First-principles data

skippenite (Bi2Se2Te) [R-3m]
functional: HSE06+D3(BJ)
calculated largest E_g near the Fermi energy: 1.139 eV
calculated HOMO-LUMO gap: 1.139 eV
lab value: Bi2Se2Te (alloy, R-3m): band gap 0.25 eV (ARPES at 10-80 K)

ZnGa2O4 [I41/amd]
functional: WC
calculated largest E_g near the Fermi energy: 2.564 eV
calculated HOMO-LUMO gap: 2.564 eV

In2GaAl3Sb6 [Pmm2]
functional: PBEsol+D3(BJ)
calculated largest E_g near the Fermi energy: 0.374 eV
calculated HOMO-LUMO gap: 0.374 eV

In3GaAl2As6 [Cm]
functional: HSE06
calculated largest E_g near the Fermi energy: 1.150 eV
calculated HOMO-LUMO gap: 1.150 eV

AuCoO2 [P63/mmc]
functional: BEEF-vdW
calculated largest E_g near the Fermi energy: 0.288 eV
calculated HOMO-LUMO gap: 0.288 eV

hexagonal perovskite BaNiO3, scandium dopant on a barium site (Sc_Ba), 1 in 6
functional: r2SCAN
calculated largest E_g near the Fermi energy: 1.361 eV
calculated HOMO-LUMO gap: 1.361 eV

SrO2 [Cmcm], Mg substituting for Sr, 25% Mg
functional: DD-r2SCANH
calculated largest E_g near the Fermi energy: 7.410 eV
calculated HOMO-LUMO gap: 7.410 eV

InS [Pnnm], lead dopant on an indium site (Pb_In), 1 in 16
functional: HSE06
calculated largest E_g near the Fermi energy: 0.894 eV
calculated HOMO-LUMO gap: 0.000 eV
lab value: undoped InS (orthorhombic, Pnnm): band gap 2.07 eV (4.2 K)

geikielite (MgTiO3) [R-3], Ba substituting for Mg, 1 in 14
functional: HSE06
calculated largest E_g near the Fermi energy: 5.037 eV
calculated HOMO-LUMO gap: 5.037 eV
lab value: undoped MgTiO3 (geikielite, R-3): band gap 3.7 eV

InGaSeTe [P3m1], neutral Se vacancy (site 2 of 3), 36-atom cell
functional: B1WC
calculated largest E_g near the Fermi energy: 1.009 eV
calculated HOMO-LUMO gap: 1.009 eV

Sc6InAlN8 [Cm], neutral scandium vacancy (V_Sc) (site 5 of 6), 32-atom cell
functional: vdW-DF3-opt2
calculated largest E_g near the Fermi energy: 1.109 eV
calculated HOMO-LUMO gap: 0.000 eV

CuGa4AlTe8 [P-42m], indium dopant on a gallium site (In_Ga), 1 in 8
functional: LDA
calculated largest E_g near the Fermi energy: 0.215 eV
calculated HOMO-LUMO gap: 0.215 eV

In3GaAl2P6 [Pm]
functional: TM
calculated largest E_g near the Fermi energy: 1.493 eV
calculated HOMO-LUMO gap: 1.493 eV

zinc-blende GaP, rhenium dopant on a gallium site (Re_Ga), 1 in 16
functional: HSE06
calculated largest E_g near the Fermi energy: 1.451 eV
calculated HOMO-LUMO gap: 1.451 eV
lab value: undoped GaP (zincblende, F-43m): band gap 2.25 eV (indirect)

LiSb3O8 [P2_1/c], magnesium dopant on a lithium site (Mg_Li), 1 in 4
functional: r2SCAN
calculated largest E_g near the Fermi energy: 1.734 eV
calculated HOMO-LUMO gap: 0.000 eV

LiV3O8 [P2_1/m], germanium dopant on a vanadium site (Ge_V) (5-fold site), 1 in 12
functional: HSE06
calculated largest E_g near the Fermi energy: 2.382 eV
calculated HOMO-LUMO gap: 2.382 eV
net magnetic moment of the simulation cell (spin only): 1 μB
largest single-site spin moment (m_max): 0.814 μB